Computed values

Ge4S5Se3, ultrathin sheet, in the Sn4S5Se3 lattice | LDA | calculated Eg^dir 0.343 eV
Pb2ScTaO6 (P4/mmm) | LDA | softest optical mode frequency at q = 0 (negative if unstable) -131.8 1/cm | one-third of the trace of the high-frequency dielectric tensor 7.115
InGaO3 (No. 194), +1.6% (0001) biaxial strain | PBE | direction-averaged hole mass mh (harmonic mean) 1.557 m_e | elastic strain energy 4.778 meV atom⁻¹ | average of the two in-plane principal stresses (tension taken as positive) 4.053 GPa
C49 titanium disilicide (No. 63), ε = +1.5% along [010], all other strain components zero | PBEsol | mean NN distance 2.489 Å | shortest Si–neighbor distance in the first coordination shell 2.396 Å | d_max from Si to its first coordination shell 3.139 Å
BaIn2 (No. 129), -3% strain applied along the [110] axis | PET-OMAD-S (machine-learned potential) | volume per atom 32.6 Å³/atom
CdZnS2 (P3m1), -3.6% uniaxial strain along [0001], other dimensions held | PBEsol | low-frequency dielectric constant 9.0
LuFe2O4 (No. 166), ferromagnetic (10-10) planes stacked antiferromagnetically | optB88-vdW (remark: doubtful: so small a gap may close between the k-points) | calculated energy band gap 0.05 eV; vs experimental value: LuFe2O4 (R-3m): optical gap = 0.5 eV (roughly, the onset of charge transfer from Fe²⁺ to Fe³⁺, at an unstated temperature, from optical transmittance, on a single crystal)
VNb2TaO8 (No. 10), -1.5% (100) biaxial strain | PBE (remark: doubtful) | length of lattice vector a 4.920 Å | b-axis length 2.952 Å | shortest Nb–neighbor distance in the first coordination shell 1.902 Å | d_max from Nb to its first coordination shell 2.195 Å | strain along the (100) plane normal 1.725 %